Ni<sub>5</sub>CuP (P4/mmm) / PBE / net magnetic moment μ 0.00 μB/atom
padmaite (BiPdSe) / PBE / net magnetic moment μ 0.00 μB/atom
cubic double perovskite barium iron molybdate / PBE / net magnetic moment μ 0.40 μB/atom [observed: net moment = 0.39 μB/atom (give or take 0.1, with Fe on 1.5% of the Mo sites, at 5 K, by SQUID magnetometry, on a polycrystal)]
SrAlRuO<sub>5</sub> (C2/c) / r²SCAN / net magnetic moment μ 0.00 μB/atom
beta-USi<sub>2</sub> (P6/mmm) / r²SCAN / net magnetic moment μ 0.00 μB/atom
Ti<sub>3</sub>Pt<sub>3</sub>Sn<sub>2</sub>Si (P3m1) / r²SCAN / net magnetic moment μ 0.00 μB/atom
ScMnP (P6<sub>3</sub>mc) / r²SCAN / net magnetic moment μ 1.00 μB/atom
La2Pt3Ge5 (P4/nmm) / r²SCAN / net magnetic moment μ 0.00 μB/atom
Ni<sub>2</sub>N (P4/mmm) / r²SCAN / net magnetic moment μ 0.00 μB/atom
AgIn<sub>5</sub>Te<sub>8</sub> (P-42m) / r2SCAN+rVV10 / net magnetic moment μ 0.00 μB/atom
V4SeS3 (P63/mmc) / r²SCAN / net magnetic moment μ 0.00 μB/atom
Mn3Fe3Si2P (P-62m) / r²SCAN / net magnetic moment μ 1.55 μB/atom